Computed values

compound  symmetry  case  method  remark  highest zone-center phonon [cm-1]  experiment
CaLaRu2Sn2  P4mm  +4.5% biaxial strain in (001), no Poisson relaxation  HSE12s  without LO-TO splitting  190  -
SrZn3O4  Pm-3m  -  rigid-ion Morse (force field)  without LO-TO splitting  744  -
ZnCAs2  R-3m  -  PET-MAD-S 1.6 (machine-learned potential)  without LO-TO splitting  1163  -
VRuCuZn  F-43m  -  MACE-MPA-0 (machine-learned potential)  without LO-TO splitting  193  -
Ca4TeSe3  R-3m  fixed Sr4TeSe3 cell  DFT (r2SCAN)  without LO-TO splitting  213  -
SiPdGe  P-62m  -  DFT (PBEsol)  without LO-TO splitting  313  -
ZrHf2O6  Cm  -  MACE-MPA-0 (machine-learned potential)  without LO-TO splitting  718  -
RuIn3  P42/mnm  +1.6% uniaxial deformation along [110]  MACE-MPA-0 (machine-learned potential)  without LO-TO splitting  223  -
RaMgPH  P3m1  +1% biaxial strain in (0001), no Poisson relaxation  hybrid DFT (HSE06)  without LO-TO splitting  1012  -
MgV2S4  C2/m  fixed MgV2Se4 cell  DFT (PBEsol)  without LO-TO splitting  424  -
Sn5GeSi3C  Cm  -1.5% biaxial strain in the (001) plane  DFT (PBEsol)  without LO-TO splitting  548  -
LaAg4Ga2  I4/mmm  -  PET-OMat-S (machine-learned potential)  without LO-TO splitting  185  -
V2TaIr  P42/mmc  -  DFT (PBEsol)  without LO-TO splitting  304  -
Ni2AuAg  Fm-3m  -  BEEF-vdW  without LO-TO splitting  195  -
HgGaSbTe  R3m  -  DFT (PBEsol)  without LO-TO splitting  206  -
Cd2Hg2ZnS5  R3m  biaxially strained by -1.5% in the (0001) plane  PET-OMAD-S (machine-learned potential)  without LO-TO splitting  328  -
CaAg2Ge2  I4/mmm  uniaxial [110] strain of +2%, laterally clamped  hybrid DFT (HSE06)  without LO-TO splitting  256  -
BaSrHgAs2  Cmc21  -  DFT (r2SCAN)  without LO-TO splitting  167  -
α-PbO2-type germanium dioxide  -  +1.8% shear, axes [001] and [010]  DFT (r2SCAN)  without LO-TO splitting  822  unstrained GeO2 (rutile-type, P42/mnm): highest zone-centre phonon = 873 cm⁻¹ (300 K, micro-Raman spectroscopy)
LaPd4Zn  Cmmm  -  hybrid DFT (HSE06)  without LO-TO splitting  245  -
Ga2Se2Te  I41md  -4.5% biaxial strain in (110), no Poisson relaxation  hybrid DFT (HSE06)  without LO-TO splitting  300  -
VIr3  Pm-3m  +3% uniaxial strain along [001]  SevenNet-l3i5 (machine-learned potential)  without LO-TO splitting  169  -
AlGaO2Cl2  Pmm2  on the lattice of AlInO2Cl2  r²SCAN+D3(BJ)  without LO-TO splitting  662  -
ScAg2Si2  I4/mmm  -  DFT (PBEsol)  without LO-TO splitting  534  -
HfRu2TiO8  Cmmm  -  DFT (r2SCAN)  without LO-TO splitting  783  -
ScPS  P4/nmm  -  DFT (LDA)  without LO-TO splitting  334  -
SrCa2LiN  P4/mmm  -  PET-OMAD-S (machine-learned potential)  without LO-TO splitting  258  -
ScNi4Cu  F-43m  -  MACE-MPA-0 (machine-learned potential)  without LO-TO splitting  339  -
InAl2P2As  I-4m2  -  DFT (PBEsol)  without LO-TO splitting  419  -
CsCl-type RuZr  -  -  DFT (r2SCAN)  without LO-TO splitting  187  -
SrMoF6  I4/m  -1% uniaxial deformation along [110]  DFT (r2SCAN)  doubtful: the cells may differ in a second way, such as a distortion that only some of them made, so their differences needn't come from the stated change; without LO-TO splitting  642  -
YScPd2  Fm-3m  on the lattice of YScCu2  PET-OMat-S (machine-learned potential)  without LO-TO splitting  210  -